Calculated properties

Crystal  Symmetry  Case  Method  Remark  Result  observed
In$_7$P$_2$As$_3$Sb$_2$  R3m  -  HISS  -  calculated direct band gap 0.227 eV  -
ScMoV4  F-43m  -  DFT-HSE06  without LO-TO splitting  highest-frequency Γ mode without LO–TO splitting 285 cm^-1  -
intermetallic YRh$_2$Ga$_3$  P6/mmm  -  DFT-HSE06  doubtful: it includes the strain energy of another functional's geometry  enthalpy of formation -0.91 eV per atom  -
BaVAsO6  P312  -  MS1  -  enthalpy of formation -2.27 eV per atom  -
Mg3Au2Cu  Cmmm  -  DFT-PBEsol  -  frequency of the lowest Γ-point optical mode (negative values denote imaginary frequencies) 31.28 cm^-1  -
Sr2AuN  R-3m  -  DFT-r2SCAN  -  volume per atom 24.2 Å^3/atom  Sr2AuN (Cmcm): volume 23.61 Å³/atom (diffraction)
intermetallic Ag$_2$Al  C2/c  same cell size and shape as Ag$_2$In  DFT-HSE06  -  average DOS within approximately ±0.2 eV of the Fermi level 0.287 states/eV per atom  -
Sc$_2$SbTe  P-6m2  same cell size and shape as Sc$_2$SbSe  DFT-PBEsol  -  (ρλ)_ab 19.78 10⁻¹⁶ Ω m²; ρλ along the c-axis 17.46 10⁻¹⁶ Ω m²  -
Ba3Ca2SnS6  C2  on the lattice of Ba3Pb2SnS6  DFT-r2SCAN  without LO-TO splitting  highest-frequency Γ mode without LO–TO splitting 244 cm^-1  -
lanthanum platinum aluminum boride LaPt$_2$Al$_2$B  P4/mmm  -  vdW-DF  -  volume per atom 18.5 Å^3/atom  -
InGaS2  R3m  +1% uniaxial strain along [0001]  HSE06+D3(BJ)  -  calculated direct band gap 2.053 eV; strain energy 0.300 meV atom⁻¹; uniaxial stress (tension positive) 0.405 GPa  -
SnSSe  I41md  +1% uniaxial strain along [110]  DFT-r2SCAN  -  average transverse strain -0.301 %  -
In3Al2P4Sb  Imm2  -  DSH+SOC  -  calculated energy gap 1.17 eV  -
La5SbP4  Immm  -  MACE-MPA-0 (machine-learned potential)  -  frequency of the lowest Γ-point optical mode (negative values denote imaginary frequencies) 60.39 cm^-1  -
Ti$_4$PAsBiSb  P2/m  -  HISS+SOC  -  average DOS within approximately ±0.2 eV of the Fermi level 0.368 states/eV per atom  -
lanthanum silver copper silicide La$_2$AgCuSi$_2$  P-6m2  -  MACE-MPA-0 (machine-learned potential)  -  enthalpy of formation -0.59 eV per atom  -
intermetallic HfAu$_4$Zn  P-1  -  DFT (LDA)  -  calculated energy gap 0.00 eV  -
ε-FeSi  -  -  TASK  -  calculated direct band gap 0.313 eV  smallest direct gap 0.07 eV (cubic FeSi (B20), single crystal, 7 K, spectroscopic ellipsometry)
intermetallic CuAu$_4$Sn  C2/m  -  DFT-r2SCAN  -  average DOS within approximately ±0.4 eV of the Fermi level 0.298 states/eV per atom; G$_{Hill}$ 19.66 GPa; Hill Young's modulus E$_H$ 55.86 GPa; Poisson's ratio (Hill) 0.420; polycrystalline longitudinal sound velocity 3.069 km/s; aggregate shear-wave velocity V$_S$ 1.138 km/s  -
strontium calcium oxide SrCaO$_2$  R-3m  -  DFT-PBEsol  -  orientationally averaged effective hole mass (harmonic average) 0.822 m_e; G$_{Hill}$ 66.78 GPa; Hill Young's modulus E$_H$ 164.8 GPa; C$_{11}$ 187.3 GPa; C$_{12}$ 59.33 GPa  -
NaO  P63/mmc  -  DFT-r2SCAN  -  volume per atom 12.2 Å^3/atom  NaO (P-62m): volume 12.48 Å³/atom (diffraction)
intermetallic TiHf$_2$V  F-43m  -  DFT-r2SCAN  doubtful  volume per atom 19.5 Å^3/atom  -
lithium oxide Li$_2$O  P4$_2$/mnm  -  DFT-r2SCAN  -  volume per atom 9.3 Å^3/atom  Li2O (Fm-3m): volume 8.18 Å³/atom (diffraction)
intermetallic Mo$_2$Al  I4/mmm  -  EAM (force field)  doubtful: it relaxed to a cell whose proportions differ from the given one's by over 8%  compression modulus 154 GPa  -
palladium tin antimonide PdSnSb$_2$  Cmmm  -  DFT-HSE06  -  aggregate shear-wave velocity V$_S$ 1.493 km/s; Debye temperature from elastic wave velocities 173.2 K  -
strontium hafnium lead oxide Sr$_4$HfPbO$_8$  P2/m  -  r²SCAN+SOC  -  calculated energy gap 2.39 eV  -
potassium scandium indium oxide K$_2$ScInO$_4$  P2/m  -  DFT-PBEsol  -  total (electronic + ionic) dielectric constant 14.8  -
indium gallium nitride InGa$_2$N$_3$  Imm2  (100) biaxial strain, ε$_∥$ = +2%, ε$_⊥$ = 0  DFT-PBEsol  -  strain energy 11.41 meV atom⁻¹; direction-averaged in-plane stress σ$_{ip}$ (positive for tension) 7.594 GPa  -
YHfPt4Si2  P-6m2  -  PET-OMat-S (machine-learned potential)  -  compression modulus 160 GPa  -
cobalt carbide Co$_2$C  Pnnm  -2.4% [100] uniaxial strain  DFT-PBEsol  -  calculated energy gap 0.00 eV  -
In$_2$Ga$_2$Al$_2$Sb$_5$As  P1  -  GW (G₀W₀@HSE06)  -  calculated energy gap 1.02 eV  -
La$_2$CuAuZn$_4$Ge$_2$  Amm2  -  r²SCAN+D3(BJ)  -  enthalpy of formation -0.57 eV per atom  -